{"compound": "Bi2Se2S", "space_group": "R3m", "method": "hybrid DFT (HSE06)", "remark": "doubtful: it includes the strain energy of another functional's geometry", "formation energy [eV per atom]": -0.3}
{"compound": "Sn₃In₂Se₃Te₃", "space_group": "No. 12", "method": "DFT (PBEsol)", "formation energy [eV per atom]": -0.3}
{"compound": "TiCu₂Al", "space_group": "No. 225", "method": "hybrid DFT (HSE06)", "formation energy [eV per atom]": -0.3}
{"compound": "WCo₁₂", "space_group": "No. 204", "method": "SevenNet-l3i5 (machine-learned potential)", "formation energy [eV per atom]": 0.1}
{"compound": "Sr₃In₂SnGe", "space_group": "No. 44", "method": "optB88-vdW", "remark": "doubtful: it includes the strain energy of another functional's geometry", "formation energy [eV per atom]": -0.6}
{"compound": "H2InCl5", "space_group": "P1", "method": "rev-vdW-DF2", "formation energy [eV per atom]": -0.8}
{"compound": "AgAsF₄", "space_group": "No. 31", "method": "DFT (r2SCAN)", "remark": "doubtful: it includes the strain energy of another functional's geometry", "formation energy [eV per atom]": -1.7}
{"compound": "ordered Nb₃Al₀.₅Ga₀.₅", "space_group": "No. 200", "method": "DFT (r2SCAN)", "formation energy [eV per atom]": -0.2}
{"compound": "CdSb₂SeSCl₂", "space_group": "No. 8", "method": "hybrid DFT (HSE06)", "remark": "doubtful: it includes the strain energy of another functional's geometry", "formation energy [eV per atom]": -0.4}
{"compound": "KNp2S6", "space_group": "Immm", "method": "SevenNet-l3i5 (machine-learned potential)", "formation energy [eV per atom]": -1.2}
{"compound": "RuPd₃Ir₂Si₃", "space_group": "No. 46", "method": "hybrid DFT (HSE06)", "remark": "doubtful: it includes the strain energy of another functional's geometry", "formation energy [eV per atom]": -0.6}
{"compound": "sodium hydrogen selenide (NaHSe)", "space_group": "No. 129", "method": "r2SCAN+D3(BJ)", "formation energy [eV per atom]": -0.7, "observed": "NaHSe (phase not stated): formation enthalpy -27.8 kcal/mol, or -0.402 eV/atom (298 K)"}
{"compound": "Cu3In2Ge", "space_group": "Amm2", "method": "PET-OMAD-S (machine-learned potential)", "formation energy [eV per atom]": 0.1}
{"compound": "CuAl₂PSe₂", "space_group": "No. 119", "method": "hybrid DFT (HSE06)", "formation energy [eV per atom]": -0.8}
{"compound": "RuGaO₃", "space_group": "No. 148", "method": "DFT (r2SCAN)", "remark": "doubtful: it includes the strain energy of another functional's geometry", "formation energy [eV per atom]": -1.5}
{"compound": "V7Pt", "space_group": "I4/mmm", "method": "SOGGA11", "remark": "doubtful: it includes the strain energy of another functional's geometry", "formation energy [eV per atom]": -0.2}
{"compound": "K₂AsGeH", "space_group": "No. 11", "method": "vdW-DF-cx", "remark": "doubtful: it includes the strain energy of another functional's geometry", "formation energy [eV per atom]": -0.4}
{"compound": "InAl₃N₃Sb", "space_group": "No. 8", "method": "WC", "formation energy [eV per atom]": -0.8}
{"compound": "NbNi₃", "space_group": "No. 194", "method": "DFT (r2SCAN)", "formation energy [eV per atom]": -0.3, "observed": "NbNi3 (Pmmn): formation enthalpy -127.2 kJ/mol, or -0.3296 eV/atom (powder, calorimetry)"}
{"compound": "MnBiAsO5", "space_group": "P-1", "method": "DFT (PBEsol)", "formation energy [eV per atom]": -1.4}
{"compound": "strontium orthogermanate (Sr₂GeO₄)", "space_group": "No. 139", "method": "LAK", "remark": "doubtful: it includes the strain energy of another functional's geometry", "formation energy [eV per atom]": -2.7}
{"compound": "Ti₂Rh₂ZnCu", "space_group": "No. 12", "method": "DFT (LDA)", "remark": "doubtful: it includes the strain energy of another functional's geometry", "formation energy [eV per atom]": -0.5}
{"compound": "Mn₃Co₅Pt₂", "space_group": "No. 156", "method": "DFT (PBEsol)", "remark": "doubtful: the run may have ended in a false, metastable or unconverged electronic or spin state", "formation energy [eV per atom]": 0.1}
{"compound": "Pd₇Ni₂Sn₂Sb", "space_group": "No. 164", "method": "DFT (PBEsol)", "formation energy [eV per atom]": -0.4}